Calculated properties

1. NbWMo, (010) thin film, approximately 9 Å thick, indexed in the ordered unit cell, with Si on the outermost Mo sites: DFT-PBE workfunction 4.48 eV
2. GeBiSbTe4 [C2/m], neutral O_i, calculated in a cell of 42 atoms: rVV10 calculated maximum bandgap in the neighbourhood of the Fermi energy 0.457 eV, calculated electronic gap between occupied and empty levels 0.457 eV [experiment: undoped GeBiSbTe4 (trigonal, R-3m): band gap 0.2 eV]
3. Pt3Au [Cmmm], Ag_Pt (next to 2 Au and 10 Pt), 8.33% Ag doping: DFT-PBEsol a-axis lattice constant 5.555 Å, unit-cell parameter b 8.022 Å, cell parameter along the c axis 2.792 Å, avg. dopant–NN distance (12 neighbors) 2.813 Å, change in cell volume per atom 0.592 %
4. ordered Sn0.125Ge0.75Si0.125 [P3m1]: BLYP mean density of states in a window of roughly ±0.4 eV centred on E_F 0.074 states/eV per atom
5. CSi3 [Cm]: GFN1-xTB (tight binding) mean density of states in a window of roughly ±0.4 eV centred on E_F 0.112 states/eV per atom
6. rhombohedral germanium selenide, two-dimensional crystal, 5-layer: rev-vdW-DF2 nearest-neighbor distance averaged over all atoms 2.597 Å, thickness t measured between outermost atomic centres 16.25 Å, mean spacing of neighbouring layers 3.721 Å
7. Mg2Sn2As3 [R3m]: DFT-PBE (remark: without LO-TO splitting) highest Γ-point phonon frequency 217 cm⁻¹
8. (001)-oriented pyrite-type palladium diarsenide surface, slab thickness = 6.0 Å: DFT (LDA) electron affinity (EA) 4.98 eV
9. tantalum diselenide, two-dimensional crystal: DFT-PBE workfunction 4.64 eV
10. ScInSi2O7 [C2], N_O (site 3 of 4), sublattice concentration 1/21: PBEsol0 (remark: doubtful) calculated maximum bandgap in the neighbourhood of the Fermi energy 3.421 eV
11. (110)-oriented TiHfCN surface [P4/mmm], slab thickness = 4.4 Å: WC mean density of states in a window of roughly ±0.2 eV centred on E_F 0.333 states/eV per atom
12. Zr6CN5 [Cmmm]: DFT-PBEsol a-axis lattice constant 4.562 Å, unit-cell parameter b 13.73 Å, cell parameter along the c axis 4.577 Å, ρ 7.294 g cm⁻³, nearest-neighbor distance averaged over all atoms 2.275 Å, smallest interatomic separation 2.267 Å
13. In2Ga4AsSb5 [Pm], neutral V_Ga (site 3 of 4), calculated in a cell of 24 atoms: DFT (r2SCAN) mean density of states in a window of roughly ±0.4 eV centred on E_F 0.148 states/eV per atom
14. ordered MoS1.5Se0.5 [P3m1], P_S (site 1 of 3), sublattice concentration 1/12: PBE+D3(BJ) a-axis lattice constant 3.191 Å, cell parameter along the c axis 11.98 Å, avg. dopant–NN distance (3 neighbors) 2.418 Å, change in cell volume per atom -1.193 %
15. Cs2TaCl6 [Fm-3m]: DFT-PBE V/N 33.3 Å^3/atom [experiment: volume 30.10 Å³/atom (200 K, diffraction)]
16. Si5C4Ge [Imm2]: DFT (LDA) mean density of states in a window of roughly ±0.4 eV centred on E_F 0.087 states/eV per atom
17. CaInAl2As [P3m1], Zn_Al (4-fold site), sublattice concentration 1/12: DFT-PBE a-axis lattice constant 4.349 Å, cell parameter along the c axis 7.484 Å, avg. dopant–NN distance (4 neighbors) 2.708 Å, change in cell volume per atom -0.231 %
18. argutite (germanium dioxide), (001) face, slab thickness = 4.3 Å: HSE06@PBE calculated energy gap 2.28 eV [experiment: bulk GeO2 (rutile, P42/mnm): band gap 4.68 eV]
19. titanium monosilicide [Cmmm], neutral H_i, 32-atom cell, Ti-rich growth conditions: DFT-PBEsol formation enthalpy 0.61 eV
20. mercury telluride [F-43m]: PBEsol+D3(BJ) isotropic aggregate V_P 2.828 km/s, S-wave velocity of the polycrystalline material 1.281 km/s, Debye temperature Θ_D from the average sound velocity 133.7 K [experiment: longitudinal speed of sound 2.76 km/s (298 K), Debye temperature 142 K (sphalerite, 0 K)]
21. alpha-germanium: SevenNet-l3i5 (machine-learned potential) maximum zone-centre vibrational frequency of the computational cell 224.5 cm⁻¹
22. monoclinic indium monoselenide, two-dimensional crystal, 1 layer thick: LDA (VWN) calculated energy gap 1.58 eV [experiment: InSe (gamma, layered, R3m): optical gap 1.69 eV (few layers, 3 layers, 300 K, photoluminescence)]
23. PdTa2S3Te2Se, two-dimensional crystal: DFT-PBE (remark: doubtful) workfunction 5.02 eV
24. (110)-oriented zinc-blende Sn0.5Ge0.5 surface, 6.6 Å slab, dangling bonds saturated with H: DFT-PBE ionization potential 4.67 eV